Calculations on GdNiIn$_2$ (Cmcm) with r²SCAN yield a net magnetization of 1.85 μB/atom.
With r²SCAN, we obtain for Mn$_8$Cr (I4/mmm) (fixed V$_8$Cr cell) (remark: doubtful) a net magnetization of 2.62 μB/atom.
With HISS, we obtain for IrMn (P4/mmm) ((001) biaxial strain, ε = +1.5%) a net magnetization of 0.19 μB/atom.
With PBEsol, we obtain for CrAsSiO (Pmmn) (↑↓↑↓ spin order) a net magnetization of 0.00 μB/atom.
With LDA (VWN), we obtain for Mn$_2$PdIn (F$\bar{4}$3m) a net magnetization of 0.14 μB/atom. In the lab, it shows a saturation moment per atom of 0.115 μB (polycrystal, 2 K, SQUID magnetometry).
Calculations on Pt4CoCu3O8 (R-3m) with HSE06 (remark: doubtful) yield a net magnetization of 0.01 μB/atom.
With LDA, we obtain for ScCoC (P4$_2$/mmc) (FM spin arrangement) (remark: doubtful) a net magnetization of 0.00 μB/atom.
Calculations on GdCoPb5 (P4/mmm) with HISS yield a net magnetization of 1.28 μB/atom.
Calculations on rhombohedral V$_2$O$_3$ (+3% [11$\bar{2}$0] uniaxial strain, lateral dimensions fixed) with PBEsol yield a net magnetization of 0.44 μB/atom.
Calculations on HfMn$_2$Zn$_3$ (P4/mmm) with HSE03 yield a net magnetization of 0.00 μB/atom.
With r²SCAN, we obtain for La$_2$FeRu$_2$Ni (C2/m) a net magnetization of 0.54 μB/atom.
With r²SCAN, we obtain for Fe$_2$NiSn$_3$ (Cmmm) a net magnetization of 0.80 μB/atom.